First-principles data

With r2SCAN+D3(BJ), we obtain for TiSnS₂Se₂ (space group Pm) (at 2 gigapascals) a lattice parameter a of 5.742 angstrom, a lattice parameter b of 3.566 angstrom, a c lattice constant of 6.353 angstrom, a ρ of 4.960 g/cm3, an average nearest-neighbour interatomic distance of 2.502 angstrom and a minimum first-shell distance around Sn of 2.553 angstrom. With DFT-r2SCAN, we obtain for Cd₃Mg₂SeTe₄ (space group I4̄m2) (at 4 gigapascals) a lattice parameter a of 4.470 angstrom, a c lattice constant of 30.43 angstrom, a ρ of 5.327 g/cm3, an average nearest-neighbour interatomic distance of 2.685 angstrom, a minimum first-shell distance around Se of 2.548 angstrom and a maximum first-shell Se–neighbour separation r_max of 2.548 angstrom. Calculations on BaSr₃Te₄ (space group Pm3̄m) with DFT-r2SCAN yield a lattice parameter a of 6.811 angstrom, a ρ of 4.786 g/cm3 and an average nearest-neighbour interatomic distance of 3.405 angstrom. Calculations on SnPtS4 (space group P-3m1) (+3% uniaxial strain along [1-100]) with r2SCAN+D3(BJ) yield a lattice parameter a of 3.673 angstrom, a c lattice constant of 10.97 angstrom, a ρ of 5.832 g/cm3, an average nearest-neighbour interatomic distance of 2.476 angstrom, a minimum first-shell distance around Pt of 2.401 angstrom and a maximum first-shell Pt–neighbour separation r_max of 2.425 angstrom. Calculations on Au₂SrSnCl₆ (space group R3̄) with DFT-r2SCAN (remark: doubtful: two programs disagree under PBEsol) yield a lattice parameter a of 7.189 angstrom and a c lattice constant of 19.50 angstrom. When Sc2Si2O7 (C2/m) is measured, a = 6.503, b = 8.498, c = 4.682 Å (structure refinement, on the paper's own axes). When unstrained Sc2Si2O7 (C2/m) is measured, the density is 3.39 g/cm³. With DFT-r2SCAN, we obtain for thortveitite-type Sc₂Si₂O₇ (+0.5% [001] uniaxial strain) a lattice parameter a of 6.506 angstrom, a lattice parameter b of 8.482 angstrom, a c lattice constant of 4.712 angstrom, a ρ of 3.381 g/cm3, an average nearest-neighbour interatomic distance of 1.709 angstrom and a minimum first-shell distance around Si of 1.611 angstrom. Calculations on SrIn5 (space group P6/mmm) with DFT-r2SCAN yield a lattice parameter a of 5.206 angstrom, a c lattice constant of 7.092 angstrom, a ρ of 6.602 g/cm3, an average nearest-neighbour interatomic distance of 3.161 angstrom, a minimum first-shell distance around In of 3.005 angstrom and a maximum first-shell In–neighbour separation r_max of 3.933 angstrom. With DFT-r2SCAN, we obtain for Sn2Ge3S2Se3 (space group R3m) a lattice parameter a of 3.951 angstrom, a ρ of 5.109 g/cm3, an average nearest-neighbour interatomic distance of 2.660 angstrom and a minimum first-shell distance around Sn of 2.683 angstrom. Experimentally, HgS (phase not stated) has a density of 7.72 g/cm³. With r2SCAN+D3(BJ), we obtain for HgS (space group C2) a lattice parameter a of 7.238 angstrom, a lattice parameter b of 4.180 angstrom, a c lattice constant of 9.549 angstrom, a ρ of 8.024 g/cm3, an average nearest-neighbour interatomic distance of 2.380 angstrom and an average nearest-neighbor distance around S (CN = 2) of 2.380 angstrom. With DFT-r2SCAN, we obtain for BeCdSn₂SbAs₃ (space group Cm) a lattice parameter a of 8.508 angstrom, a lattice parameter b of 8.516 angstrom, a c lattice constant of 7.202 angstrom, a ρ of 5.524 g/cm3, an average nearest-neighbour interatomic distance of 2.428 angstrom and an interaxial angle β in the conventional cell of 125.6 degrees. Calculations on Ga₂AlN₂P (space group P3m1) (+1% biaxial strain parallel to (112̄0)) with DFT-r2SCAN yield a lattice parameter a of 3.382 angstrom, a c lattice constant of 8.540 angstrom, a ρ of 4.462 g/cm3, an average nearest-neighbour interatomic distance of 2.024 angstrom, a minimum first-shell distance around Ga of 1.965 angstrom and a maximum first-shell Ga–neighbour separation r_max of 2.042 angstrom. Measurements on BiO2 (C2/c) find a = 12.367, b = 5.118, c = 5.567 Å (powder diffraction, on the paper's own axes). Calculations on BiO₂ (space group C2/c) (+2% [001] uniaxial strain) with DFT-r2SCAN yield a lattice parameter a of 12.40 angstrom, a lattice parameter b of 5.119 angstrom, a c lattice constant of 5.719 angstrom, a ρ of 9.196 g/cm3, an average nearest-neighbour interatomic distance of 2.110 angstrom and a minimum first-shell distance around O of 2.090 angstrom. With DFT-r2SCAN, we obtain for Zn₂SeTe (space group P3m1) a lattice parameter a of 4.160 angstrom, a c lattice constant of 6.841 angstrom, a ρ of 5.464 g/cm3, an average nearest-neighbour interatomic distance of 2.506 angstrom and a shortest Zn nearest-neighbor distance of 2.456 angstrom. In experiments on GeAsSe (Pnna), a = 5.062, b = 10.117, c = 11.687 Å (diffraction, on the paper's own axes). In experiments on unstrained GeAsSe (Pnna), the density is 5.03 g/cm³ (X-ray density, X-ray diffraction). With r2SCAN+D3(BJ), we obtain for GeAsSe (space group Pnna) (+0.75% [010] uniaxial strain) a lattice parameter a of 5.061 angstrom, a lattice parameter b of 10.26 angstrom, a c lattice constant of 11.90 angstrom, a ρ of 4.868 g/cm3, an average nearest-neighbour interatomic distance of 2.393 angstrom and a minimum first-shell distance around As of 2.457 angstrom. Calculations on NaZn₂GaO₄ (space group I4̄2m) (+2% biaxial strain parallel to (110)) with DFT-r2SCAN yield a lattice parameter a of 4.829 angstrom, a c lattice constant of 8.552 angstrom, a ρ of 4.791 g/cm3, an average nearest-neighbour interatomic distance of 1.939 angstrom, a minimum first-shell distance around Zn of 1.990 angstrom and a maximum first-shell Zn–neighbour separation r_max of 2.004 angstrom. With DFT-r2SCAN, we obtain for Cs₄AuCuAs₂ (space group C2/m) (+1.5% [100] uniaxial strain) a lattice parameter a of 7.912 angstrom, a lattice parameter b of 11.17 angstrom, a c lattice constant of 6.503 angstrom, a ρ of 5.442 g/cm3, an average nearest-neighbour interatomic distance of 3.022 angstrom and a minimum first-shell distance around As of 2.329 angstrom. With DFT-r2SCAN, we obtain for Rb₄AlGa₃Si₂Ge₂ (space group Imm2) (+1.6% [001] uniaxial strain) a lattice parameter a of 4.214 angstrom, a lattice parameter b of 23.13 angstrom, a c lattice constant of 7.437 angstrom, a ρ of 3.572 g/cm3, an average nearest-neighbour interatomic distance of 2.890 angstrom and a minimum first-shell distance around Rb of 3.774 angstrom. Calculations on MgZn₂F₆ (space group P3̄1m) with DFT-r2SCAN yield a lattice parameter a of 5.097 angstrom, a c lattice constant of 4.435 angstrom, a ρ of 4.478 g/cm3 and an average nearest-neighbour interatomic distance of 2.019 angstrom. Experiment gives unstrained MgTe (wurtzite, P63mc) a density of 3.85 g/cm³. Calculations on MgTe (space group R3m) (+1% biaxial strain parallel to (0001)) with DFT-r2SCAN yield a lattice parameter a of 4.621 angstrom, a c lattice constant of 33.29 angstrom, a ρ of 3.687 g/cm3, an average nearest-neighbour interatomic distance of 2.806 angstrom, a minimum first-shell distance around Te of 2.805 angstrom and a maximum first-shell Te–neighbour separation r_max of 2.816 angstrom. Calculations on AlTe (space group C2/m) with r2SCAN+D3(BJ) yield a lattice parameter a of 7.094 angstrom, a lattice parameter b of 4.101 angstrom, a c lattice constant of 8.639 angstrom, a ρ of 4.085 g/cm3, an average nearest-neighbour interatomic distance of 2.609 angstrom and an average nearest-neighbor distance around Te (CN = 3) of 2.675 angstrom. With DFT-r2SCAN, we obtain for LiScIrSb (space group F4̄3m) a lattice parameter a of 6.421 angstrom, a ρ of 9.180 g/cm3 and an average nearest-neighbour interatomic distance of 2.780 angstrom. In experiments on GeSe2 (amorphous), the density is 4.16 g/cm³ (293 K). With r2SCAN+rVV10, we obtain for GeSe2 (space group P63mc) a lattice parameter a of 3.597 angstrom, a c lattice constant of 12.26 angstrom, a ρ of 5.575 g/cm3, an average nearest-neighbour interatomic distance of 2.557 angstrom, a minimum first-shell distance around Se of 2.557 angstrom and a maximum first-shell Se–neighbour separation r_max of 2.559 angstrom. With DFT-HSE06, we obtain for BaHfS₃ (space group R3̄c) a lattice parameter a of 7.088 angstrom, a c lattice constant of 16.98 angstrom, a ρ of 5.554 g/cm3 and an average nearest-neighbour interatomic distance of 2.645 angstrom. Measurements on RuGa2 (orthorhombic TiSi2 type, Fddd) find a = 8.19, c = 8.712 Å (ceramic, powder XRD, on the paper's own axes). Calculations on RuGa₂ (space group Fddd) (+2% biaxial strain parallel to (100)) with DFT-r2SCAN yield a lattice parameter a of 4.666 angstrom, a lattice parameter b of 8.350 angstrom, a c lattice constant of 8.855 angstrom, a ρ of 9.261 g/cm3, an average nearest-neighbour interatomic distance of 2.593 angstrom and a minimum first-shell distance around Ru of 2.593 angstrom. With DFT-HSE06, we obtain for InAl₄P₅ (space group R3m) (at 3 gigapascals) a lattice parameter a of 3.886 angstrom, a c lattice constant of 47.70 angstrom, a ρ of 3.015 g/cm3, an average nearest-neighbour interatomic distance of 2.357 angstrom, a minimum first-shell distance around P of 2.329 angstrom and a maximum first-shell P–neighbour separation r_max of 2.518 angstrom. With DFT-r2SCAN, we obtain for Sc₂NiIr (space group Cmmm) a lattice parameter a of 6.389 angstrom, a lattice parameter b of 6.415 angstrom, a c lattice constant of 3.157 angstrom, a ρ of 8.748 g/cm3, an average nearest-neighbour interatomic distance of 2.759 angstrom and an average nearest-neighbor distance around Ni (CN = 8) of 2.760 angstrom. With DFT-r2SCAN, we obtain for InTaSe₄ (space group P2/c) a lattice parameter a of 5.970 angstrom, a lattice parameter b of 7.684 angstrom, a c lattice constant of 6.538 angstrom, a ρ of 6.782 g/cm3, an average nearest-neighbour interatomic distance of 2.559 angstrom and an interaxial angle β in the conventional cell of 92.97 degrees. With DFT-r2SCAN, we obtain for SrCaPt₂Ga (space group Imm2) a lattice parameter a of 4.244 angstrom, a lattice parameter b of 5.713 angstrom, a c lattice constant of 9.250 angstrom, a ρ of 8.701 g/cm3, an average nearest-neighbour interatomic distance of 2.786 angstrom and a minimum first-shell distance around Ca of 3.098 angstrom. With DFT-r2SCAN, we obtain for Ta₃WCo₂ (space group Fmm2) (-1.5% biaxial strain parallel to (001)) a lattice parameter a of 4.829 angstrom, a lattice parameter b of 8.473 angstrom, a c lattice constant of 8.640 angstrom, a ρ of 15.87 g/cm3, an average nearest-neighbour interatomic distance of 2.519 angstrom and a minimum first-shell distance around W of 2.558 angstrom. Calculations on Ta2VB4 (space group Immm) with DFT-r2SCAN yield a lattice parameter a of 3.081 angstrom, a lattice parameter b of 3.225 angstrom, a c lattice constant of 13.83 angstrom, a ρ of 11.03 g/cm3 and an average nearest-neighbour interatomic distance of 2.009 angstrom. Calculations on ZnCdAt4 (space group P2221) with DFT-r2SCAN yield a lattice parameter a of 6.607 angstrom, a lattice parameter b of 12.26 angstrom, a c lattice constant of 6.566 angstrom, a ρ of 6.356 g/cm3 and an average nearest-neighbour interatomic distance of 2.785 angstrom. With DFT-HSE06, we obtain for NaGaSi (space group P63/mmc) a lattice parameter a of 4.112 angstrom, a c lattice constant of 9.389 angstrom, a ρ of 2.918 g/cm3 and an average nearest-neighbour interatomic distance of 2.695 angstrom.